With RPBE, we obtain for the (010) surface of orthorhombic Cu2GeSe3 (Imm2) (remark: on (010), next to Ge and Se) a RPBE dissociative adsorption energy of O2 (adjacent fragments) of -0.64 eV. With r2SCAN, we obtain for hexagonal close-packed Al a shear modulus μ of 29 GPa and an E of 80 GPa. Measurements on Al (Fm-3m) find a shear modulus of 25.5 GPa (polycrystal, 293 K) and a Young's modulus of 70.3 GPa (isotropic). Calculations on Co2TaB2 (C2/m) with r2SCAN yield a density of 10.65 g/cc, a formation energy with respect to competing phases of 206 meV/atom, an atomization energy per atom of 6.26 eV/atom and a N(EF) of 0.54 per eV per atom. With r2SCAN, we obtain for Y27PN26 (Fm-3m) an average sound velocity vm of 5.10 km/s, a max. P-wave velocity VP over all directions of 7.56 km/s, a minimum acoustic velocity v_min over all propagation directions of 4.57 km/s, a characteristic acoustic impedance of the polycrystalline material of 43.3 MRayl and a κ_min (Cahill, 300 K) of 1.23 W/(m K). Calculations on CsAsSe3 (P21) with r2SCAN yield a magnetic moment of 0.00 μ_B/atom. With r2SCAN, we obtain for the (01-12) face of Sc2N (P-3m1) an electron work function of 3.00 eV. With r2SCAN+rVV10, we obtain for Zn3Ca2Ge (P-6m2) a bulk modulus K of 53 GPa. Calculations on FeSiB (Cmcm) with r2SCAN yield a V/N of 10.0 Å³ per atom. With r2SCAN+rVV10, we obtain for Bi2Ge3Te6 (R3m) an elongation ratio of the Wulff shape of 1, a Wulff shape flatness of 2.49, a proportion of the equilibrium particle surface occupied by the dominant facet type of 54 %, an area-weighted mean surface energy from the Wulff construction of 0.29 J m⁻², a 5 nm particle formation energy of -0.029 eV/atom and a Wulff crystal sphericity of 0.78. Calculations on SnCu8 (I4/mmm) with r2SCAN+rVV10 yield a density of 9.32 g/cc, a formation energy with respect to competing phases of 34 meV/atom, an atomization energy per atom of 4.03 eV/atom and a N(EF) of 0.29 per eV per atom. With r2SCAN+D4, we obtain for Lu2O2S (P-3m1) a formation energy from the elements of -3.51 eV/atom. With r2SCAN, we obtain for Ni2SrP4 (Fddd) a density of 4.68 g/cc, a formation energy with respect to competing phases of -27 meV/atom, an atomization energy per atom of 4.25 eV/atom and a N(EF) of 0.34 per eV per atom. With r2SCAN, we obtain for Sn2Sr3O7 (Cmcm) a magnetic moment of 0.00 μ_B/atom. Calculations on the (102) surface of EuGdCuO4 (I4mm) with r2SCAN+U+rVV10 (remark: may be polar) yield a γ_surf of 1.47 J m⁻². Calculations on HfK2F6 (C2/c) with r2SCAN+rVV10 yield a shear modulus μ of 25 GPa and an E of 66 GPa. Calculations on InBa2SbSe5 (Cmc21) with HSE06 yield a calculated minimum vertical gap between the valence and conduction bands of 2.03 eV and a calculated fundamental gap including spin–orbit effects of 1.45 eV. In experiments on it, the optical gap is 1.92 eV (at an unstated temperature). With PBEsol, we obtain for GaTi3C2 (P63/mmc) a formation energy from the elements of -0.88 eV/atom. With r2SCAN+U, we obtain for Mg2Fe2ZrTiP6O24 (R3) a shear modulus μ of 60 GPa and an E of 155 GPa. With r2SCAN, we obtain for Sn2Te3 (Pnma) a V/N of 34.2 Å³ per atom. Calculations on the (121) face of IrNiMg (Imma) with r2SCAN yield a γ_surf of 1.97 J m⁻². Calculations on Ni5Ga6 (Immm) with r2SCAN yield a magnetic moment of 0.00 μ_B/atom. With r2SCAN, we obtain for B2 CoHf (Pm-3m) a shear modulus μ of 86 GPa and an E of 216 GPa. Calculations on Cd2ZnSe3 (Imm2) with G₀W₀@r2SCAN (with r2SCAN's spin-orbit coupling added) yield a calculated min. direct gap (G0W0, incl. SOC) of 1.82 eV and a calculated difference between the direct and fundamental band gaps (G0W0+SOC) of 0.00 eV. Calculations on the (114) face of Ga4Zn4La3 (Immm) with r2SCAN yield an electron work function of 3.75 eV.